Simulation summary

Crystal, Space group, Case, Functional, Remark, Result, expt.
Li₂Sr₂PSb, P-6m2, keeping the Li₂Sr₂PAs lattice, DD-r²SCANH, -, calculated bandgap energy 1.65 eV, -
LaTeF, P4/nmm, -, PET-OMAD-S (machine-learned potential), -, V/N 23.2 Å³ per atom, -
ZnRhF₆, R-3, -, mBEEF, -, highest spin moment of any atom 0.741 Bohr magnetons, -
Ni2CuAl3, Cmmm, -, DFT-LDA, without LO-TO splitting, highest-frequency Γ mode without LO–TO splitting 351 1/cm, -
Cu₂Zn₄AlSi, P-6m2, keeping the Pt₂Zn₄AlSi lattice, TASK, -, calculated bandgap energy 0.00 eV, -
Sc₂SbSe, P4/mmm, -, HSE, -, lowest ω_opt(Γ) (< 0 if imaginary) 64.35 1/cm, -
Ba2LaRuO6, R-3, +2% uniaxial strain along [0001], mBJ, not the ground state, total magnetic moment per atom 0.30 μ_B/atom, -
LaScO₃, R-3, keeping the LaLuO₃ lattice, HSE06+BSE, doubtful, binding energy of the lowest Q = 0 exciton 0.655 eV; lowest bright exciton energy 4.937 eV; index of refraction at 589 nm (excitons included) 2.154, "LaScO3 (Pnma): refractive index 2.15 (film, ellipsometry at 400 nm)"
LiPtIn2, Fm-3m, -, DFT-LDA, -, V/N 16.7 Å³ per atom, -
Ca6Si2SO, C2/m, -, PBEsol+D3(BJ), -, V/N 22.6 Å³ per atom, -
Ba₃Cd₃SbAs₂H₃, R3, -, PBEsol+D3(BJ), -, enthalpy of formation -0.68 eV/atom, -
Ra₂ZrSnO₆, Fm-3m, "(001) biaxial strain, ε = +2%", HSE06+BSE, -, index of refraction at 589 nm (excitons included) 2.208, -
BeMn₃O₆, R3, -, PET-OMat-S (machine-learned potential), -, bulk elastic modulus 124 GPa, -
B₃AlP₃As, Amm2, -, GGA-PBEsol, -, lowest ω_opt(Γ) (< 0 if imaginary) 54.50 1/cm, -
MgInGaO4, R3m, -2% biaxial strain in the (0001) plane, GGA-PBEsol, -, calculated bandgap energy 2.22 eV, -
MgInAlTe4, I-4, +2% uniaxial strain along [100], r²SCAN+SOC, -, V/N 34.6 Å³ per atom, -
Ga₄NP₂Sb, P3m1, under uniaxial strain of -1% in the [1-100] direction, GGA-PBEsol, -, lowest ω_opt(Γ) (< 0 if imaginary) 41.21 1/cm, -
La₃RhAl₃Ge₂, P-62m, -, PET-MAD-S 1.6 (machine-learned potential), without LO-TO splitting, highest-frequency Γ mode without LO–TO splitting 290 1/cm, -
Mg₃Mn₃Se₄Te₂, P3m1, -, r²SCAN, not the ground state, unit-cell edge length a 4.300 Å; lattice constant c 21.12 Å; density 3.972 g/cm^3; ⟨d_NN⟩ 2.589 Å, -
BaCuSb, P-6m2, -, r²SCAN, -, V/N 29.2 Å³ per atom, -
Ir₃Ga, Cmmm, -, PET-MAD-S 1.6 (machine-learned potential), -, V/N 14.2 Å³ per atom, -
Cs₂SrOsO₆, Fm-3m, keeping the Rb₂SrOsO₆ lattice, GGA-PBEsol, doubtful: two programs disagree under PBEsol, calculated bandgap energy 1.18 eV, -
Rb₂VMnF₆, Fm-3m, -, HSE, without LO-TO splitting, highest-frequency Γ mode without LO–TO splitting 491 1/cm, -
HgPbSe2, Pmc21, -, r²SCAN, -, reciprocal of the direction-averaged inverse hole effective mass 0.582 m₀, -
WNi₄, I4/m, under uniaxial strain of +2% in the [100] direction, r²SCAN, -, V/N 11.4 Å³ per atom, unstrained WNi4 (I4/m): volume 11.67 Å³/atom (diffraction)
HgBe4Se2Te3, R3m, -, HISS, -, calculated minimum direct energy gap 1.295 eV; reciprocal of the direction-averaged inverse hole effective mass 0.360 m₀, -
NaCuSe, P6₃/mmc, -, HSE, -, calculated minimum direct energy gap 1.138 eV, -
In₂Al₂NAs₃, P3m1, -, GGA-PBEsol, without LO-TO splitting, highest-frequency Γ mode without LO–TO splitting 504 1/cm, -
BaMgSe2, P63/mmc, -, GGA-PBEsol, -, total (electronic + ionic) dielectric constant 15.0, -
Al₃TiRh₄, P4/mmm, -, GGA-PBEsol, -, "near-Fermi-level density of states (DOS, window half-width ≈ 0.2 eV) 0.534 states/eV per atom", -
TaNi₅, P-62m, -, BEEF-vdW, -, "near-Fermi-level density of states (DOS, window half-width ≈ 0.2 eV) 0.826 states/eV per atom", -
KHI2, C2/c, -, r²SCAN+rVV10, -, electron effective mass 0.50 m₀, -